{"compound": "MgSiO3", "space_group": "R3c", "system": "-1.6% uniaxial strain along [1-100]", "experimental value": "unstrained MgSiO3 (enstatite, Pbca): band gap = 8.8 eV (300 K, normal-incidence specular reflectance)", "method": "HSE06@PBE", "calculated energy gap [eV]": 7.54}
{"compound": "Cd3 S1 Se1 Te1", "space_group": "No. 1", "system": "Cm order with 71% unlike pairs", "method": "HSE06@PBE", "calculated energy gap [eV]": 1.27}
{"compound": "Al2 S1 Se1", "space_group": "No. 187", "method": "PBE+D3(BJ)", "lowest optical-branch frequency at the BZ center (negative for an imaginary mode) [1/cm]": 25.35, "ε∞ (isotropic average)": 6.418}
{"compound": "ZnB4Pb", "space_group": "Pmmm", "method": "PBEsol", "density of states within about 0.2 eV of the Fermi energy [states/eV per atom]": 0.250}
{"compound": "LuScSi2O7", "space_group": "C2/c", "method": "r²SCAN", "V/N [Å³ per atom]": 12.1}
{"compound": "Al1 Ga2 P3", "space_group": "No. 156", "method": "LDA", "lowest optical-branch frequency at the BZ center (negative for an imaginary mode) [1/cm]": 72.99, "ε∞ (isotropic average)": 9.820, "isotropically averaged refractive index n(λ → ∞)": 3.134}
{"compound": "3C-SiC", "space_group": "F-43m", "experimental value": "highest zone-centre phonon = 797.5 cm⁻¹ (3C (zinc blende), 292 K, FTIR reflectance)", "method": "PBEsol", "remark": "without LO-TO splitting", "highest-frequency Γ mode without LO–TO splitting [1/cm]": 786}
{"compound": "As5 Ga4 In1", "space_group": "No. 82", "method": "r²SCAN", "V/N [Å³ per atom]": 23.9}
{"compound": "Al1 As5 Ga7 P3", "space_group": "No. 6", "system": "+1% biaxial strain in the (001) plane", "method": "PET-OMAD-S (machine-learned potential)", "E_strained − E_unstrained [meV atom⁻¹]": 2.082, "mean in-plane stress σ∥ (positive = tensile) [GPa]": 1.511}
{"compound": "Mg3Cu3As4", "space_group": "P-43m", "method": "PBE", "lattice parameter along the a axis [angstrom]": 5.887, "mass density [g cm⁻³]": 4.584, "⟨dNN⟩ [angstrom]": 2.524}
{"compound": "HfPtS4", "space_group": "P2/m", "system": "+1% biaxial strain in the (100) plane", "method": "optB86b-vdW", "V/N [Å³ per atom]": 20.6}
{"compound": "Al4 Co1 Ni1 Ru2", "space_group": "No. 166", "method": "LDA", "V/N [Å³ per atom]": 12.1}
{"compound": "Bi1 Se4 V1", "space_group": "No. 63", "method": "LDA", "V/N [Å³ per atom]": 27.7}
{"compound": "cubic PbZrO3", "experimental value": "density = 7.9826 g/cm³ (cubic perovskite, 520 K, X-ray density from lattice constant), a = 4.16 Å (cubic perovskite, paraelectric, 523 K)", "method": "PBEsol", "mass density [g cm⁻³]": 8.089, "⟨dNN⟩ [angstrom]": 2.243, "lattice parameter along the a axis [angstrom]": 4.143, "mean distance between the lead site and the 12 closest atoms [angstrom]": 2.930}
{"compound": "Hf1 N2 W1", "space_group": "No. 156", "method": "PBEsol", "density of states within about 0.2 eV of the Fermi energy [states/eV per atom]": 0.254, "average Fermi velocity [10⁵ m/s]": 2.315}
{"compound": "Ge1 Si1 W1", "space_group": "No. 107", "system": "-3.6% uniaxial strain along [110], other dimensions held", "method": "PET-OMat-S (machine-learned potential)", "E_strained − E_unstrained [meV atom⁻¹]": 26.59, "σ_uniaxial (tensile > 0) [GPa]": -17.19}
{"compound": "S8 Sn1 Ti2 W1", "space_group": "No. 12", "method": "vdW-DF-cx", "density of states within about 0.4 eV of the Fermi energy [states/eV per atom]": 0.386}
{"compound": "Ge2 N2 O1", "space_group": "No. 9", "method": "HSE03", "calculated energy gap [eV]": 3.80}
{"compound": "BiIn3PAs3", "space_group": "Amm2", "method": "vdW-DF-cx", "density of states within about 0.2 eV of the Fermi energy [states/eV per atom]": 0.220}
{"compound": "Mo4S7Se", "space_group": "R3m", "method": "PBE", "density of states within about 0.4 eV of the Fermi energy [states/eV per atom]": 0.611}
{"compound": "Ni1 S2 Zn1", "space_group": "No. 12", "method": "PBEsol", "E_f [eV/atom]": -0.40}
{"compound": "Mg2Zn2TeSe3", "space_group": "Fmm2", "system": "+1.5% biaxial strain in the (001) plane", "method": "HSE06@PBE", "calculated lowest direct bandgap [eV]": 2.304}
{"compound": "Co2 Fe5 Ni3", "space_group": "No. 10", "system": "+2% uniaxial strain along [010], other dimensions held", "method": "PBEsol", "net magnetic moment μ [μB/atom]": 1.77}
{"compound": "Ga2AlN3", "space_group": "R3", "method": "PBEsol", "lattice parameter along the a axis [angstrom]": 5.468, "c lattice constant [angstrom]": 15.38, "mass density [g cm⁻³]": 5.215, "⟨dNN⟩ [angstrom]": 1.915}